When InGaN<sub>2</sub> (P3m1) ((0001) in-plane biaxial strain of -1%) is calculated with PBE, the volume per atom is 13.7 Å³ per atom.

When ScAlN<sub>2</sub> (R3m) (+1% [1-100] uniaxial strain, lateral dimensions fixed) is calculated with PBE, the calculated band gap E<sub>g</sub> is 2.99 eV.

When strontiofluorite (strontium fluoride) ((110) in-plane biaxial strain of -0.75%) is calculated with vdW-DF-cx, the volume per atom is 15.9 Å³ per atom. In the lab, unstrained SrF2 (Fm-3m) shows a volume of 16.26 Å³/atom (diffraction).

When rock-salt potassium hydride is calculated with LDA, the Voigt–Reuss–Hill shear modulus is 12.60 GPa, the aggregate Young's modulus Y (VRH) is 30.50 GPa, the elastic constant C<sub>11</sub> is 39.86 GPa, the elastic constant C<sub>12</sub> is 6.41 GPa, the elastic constant C<sub>44</sub> is 10.41 GPa and the maximum zone-centre vibrational frequency of the computational cell is 684.7 1/cm.

We ran GW (G0W0 from PBE) on RbBr (rubidium bromide) (Fm-3m) (constrained to the KBr lattice) and found that its calculated minimum vertical band gap is 7.233 eV. In experiments on unstrained RbBr (rocksalt, Fm-3m), the band gap is 7.4 eV.

We ran r2SCAN on A15 V<sub>3</sub>Pt (Pm-3n) (remark: doubtful) and found that its room-temperature resistivity is 170.8 uOhm cm.

We ran GW (G0W0 from PBE) on BaAlSiH (P3m1) (uniaxially strained by -2.4% along [0001]) and found that its calculated minimum vertical band gap is 1.593 eV.

When perovskite-type LuRh<sub>3</sub>B is calculated with r2SCAN, the volume per atom is 14.3 Å³ per atom. Experiment gives it a volume of 13.99 Å³/atom (diffraction).

When rutile osmium dioxide is calculated with PBEsol (remark: without LO-TO splitting), the highest Γ-point phonon frequency is 741 1/cm. In the lab, it shows a highest zone-centre phonon of 725 cm⁻¹ (single crystal, 295 K, Raman).

We ran PET-OMat-S (machine-learned potential) on antifluorite Na2Se (Fm-3m) (at 3 GPa) and found that its volume per atom is 24.2 Å³ per atom. As measured, Na2Se (Fm-3m) at ambient pressure has a volume of 26.31 Å³/atom (diffraction).

When Mg2FeH6 (Fm-3m) is calculated with WC, the calculated minimum vertical band gap is 1.851 eV.

When AlNbC<sub>2</sub> (P3m1) is calculated with PBE, the enthalpy of formation is -0.02 eV/atom.